DFT results

SiO2 (space group P6422) (+4.5% biaxial strain in the (0001) plane, other dimensions held) was studied in DFT (PBE), where its mean nearest-neighbor separation equals 1.659 Å, its minimum distance from O to its nearest neighbors equals 1.659 Å and its longest O–neighbour distance in the first coordination sphere equals 1.659 Å.
Within DFT (PBE), orthorhombic ordered Mg1.5Cd1.5CuO4 (space group Pmm2, #25) is found to have an E_form of -1.5 eV/atom.
Within r2SCAN+rVV10, trigonal Cd5SnS5Se (space group P3m1, #156) (at 0.5 GPa) is found to have a volume of 27 Å^3/atom.
Within DFT (r2SCAN), rhombohedral ZnSnO3 (space group R3c, #161) (under biaxial strain of +3% in the (0001) plane) is found to have a frequency of the lowest Γ-point optical mode (negative values denote imaginary frequencies) of 100.6 cm^-1, a relative permittivity εr (electronic contribution, averaged over directions) of 4.537 and an isotropically averaged refractive index n(λ → ∞) of 2.130.
monoclinic Ag2CuSn (space group P21/m, #11) was studied in SCAN, where its mean density of states in a window of roughly ±0.2 eV centred on EF equals 0.244 states/eV per atom.
Within DFT (LDA), CdI2-type HfS2 (+2% [11-20] uniaxial strain, lateral dimensions fixed) is found to have an energy difference ΔE with respect to the unstrained lattice of 3.188 meV per atom and a σ_uniaxial (tensile > 0) of 2.902 GPa.
Within DFT (r2SCAN), TiSn3S4Se4 (space group C2/m) (-1.2% uniaxial strain along [001]) is found to have a longest S–neighbour distance in the first coordination sphere of 2.601 Å and a mean transverse normal strain of 0.292 %.
monoclinic ordered W0.5Mo0.5 (space group C2/m, #12) was studied in EAM (force field), where its volume equals 16 Å^3/atom.
Within GFN1-xTB (tight binding), orthorhombic ordered Sn0.1Ge0.9 (space group Imm2, #44) is found to have a volume of 25 Å^3/atom.
Within DFT (PBE), an ultrathin sheet of ordered GeAs0.5P0.5 (strained +3% along both in-plane axes) is found to have a calculated Eg of 1.2 eV.
Li4TiCO6 (space group C2) (-3% biaxial strain in the (001) plane) was studied in DFT (r2SCAN), where its volume equals 10 Å^3/atom.
monoclinic ordered Hf0.25Zr0.25Ti0.5GeSi (space group C2, #5) was studied in DFT (PBEsol), where its lattice parameter along the a axis equals 8.840 Å, its unit cell dimension b equals 8.557 Å, its c lattice constant equals 5.001 Å, its crystallographic density Dx equals 6.745 g cm⁻³, its mean nearest-neighbor separation equals 2.625 Å and its lattice angle β of the conventional cell equals 90.06 °.
Within PBE+D3(BJ), InTe (space group R3m) is found to have a GH of 13.52 GPa, a Young's modulus E in the Hill approximation of 34.08 GPa, a second-order elastic constant C11 of 51.45 GPa, a second-order elastic constant C12 of 16.27 GPa and a second-order elastic constant C13 of 12.76 GPa.
Within PET-MAD-S 1.6 (machine-learned potential), orthorhombic CoNi3Si8 (space group Pmmm, #47) (under biaxial strain of -2% in the (001) plane) (remark: without LO-TO splitting) is found to have a highest optical phonon frequency at Γ of 461 cm^-1.
Within mBJ, Zn2SiO4 phase II ((001) in-plane biaxial strain of +1.5%, no out-of-plane cell relaxation) is found to have a calculated smallest direct gap of 4.927 eV. In experiments on unstrained Zn2SiO4 (willemite, R-3), the band gap is 5.4 eV.
monoclinic InGa2Al3As6 (space group Pm, #6) (sheared by +4.5% between the [010] and [001] axes) was studied in PBE+D3, where its calculated Eg equals 0.8 eV.
Within LAK, rhombohedral In5Cl9 (space group R-3c, #167) ((0001) in-plane biaxial strain of +2.4%, no out-of-plane cell relaxation) (remark: doubtful) is found to have a directionally averaged hole effective mass (harmonic mean) of 3.171 m₀.
rhombohedral NaNCO (space group R3m, #160) (+2.4% uniaxial strain parallel to [0001]) was studied in DFT (r2SCAN), where its volume equals 14 Å^3/atom. In the lab, unstrained NaNCO (R3m) shows a volume of 13.93 Å³/atom (diffraction).
Within PET-MAD-S 1.6+D3(BJ) (machine-learned potential), B3 ZnO (+0.8% uniaxial strain parallel to [111]) (remark: without LO-TO splitting) is found to have a highest optical phonon frequency at Γ of 397 cm^-1. Measurements on unstrained ZnO (P63mc) find a highest zone-centre phonon of 551.7 cm⁻¹ (single crystal, 10 K, inelastic neutron scattering).
monoclinic ordered Ga0.5Al1.5S3 (space group Cm, #8) was studied in DFT (r2SCAN), where its average first-shell bond length around the S site equals 2.364 Å.
Within DFT (PBE), AlGaAs2 (space group Ima2) is found to have a volume of 24 Å^3/atom.
Within MACE-MPA-0+D3(BJ) (machine-learned potential), AlGaP2S8 (space group C2) is found to have a frequency of the lowest Γ-point optical mode (negative values denote imaginary frequencies) of 51.23 cm^-1.
Within DFT (r2SCAN), bcc Ta is found to have a mean density of states in a window of roughly ±0.2 eV centred on EF of 1.256 states/eV per atom and a Fermi-surface average of vF of 6.175 10⁵ m/s.
cubic NaLaRu2O6 (space group Fm-3m, #225) was studied in SevenNet-l3i5 (machine-learned potential), where its E_form equals -1.6 eV/atom.
hexagonal YAuO2 (space group P63/mmc, #194) (under biaxial strain of -1.5% in the (0001) plane) was studied in HSE06@PBE, where its calculated Eg equals 3.5 eV.
BaSrMgTeO6 (space group F-43m) was studied in DFT (PBE), where its calculated Eg equals 2.1 eV.
Within DFT (PBEsol), trigonal In5ScN6 (space group P31m, #157) (remark: doubtful) is found to have a directionally averaged hole effective mass (harmonic mean) of 0.354 m₀.
Within LAK, cubic KEuHfNbO6 (space group F-43m, #216) is found to have a max. atomic spin moment ms of 6.460 μB.
Within DFT (r2SCAN), orthorhombic ordered Ba0.5Sr0.5TiO3 (space group Amm2, #38) (at 6 GPa) is found to have an electron effective mass of 0.59 m₀.
Within PBE+U, hexagonal Gd2Ir12Sb7 (space group P-6, #174) is found to have a magnetic moment per atom of 0.7 Bohr magnetons per atom.
Within DFT (r2SCAN), tetragonal TaGeSi (space group I4mm, #107) (+2% uniaxial strain parallel to [110]) is found to have a N(EF) of 0.267 states/eV per atom, a Fermi-surface average of vF of 8.341 10⁵ m/s, an energy difference ΔE with respect to the unstrained lattice of 7.016 meV per atom and a σ_uniaxial (tensile > 0) of 7.164 GPa.
Within DFT (PBEsol), Ga2AsP (space group Cm) (-2% uniaxial strain along [001]) is found to have a directionally averaged hole effective mass (harmonic mean) of 0.203 m₀, an energy difference ΔE with respect to the unstrained lattice of 4.573 meV per atom and a σ_uniaxial (tensile > 0) of -3.331 GPa.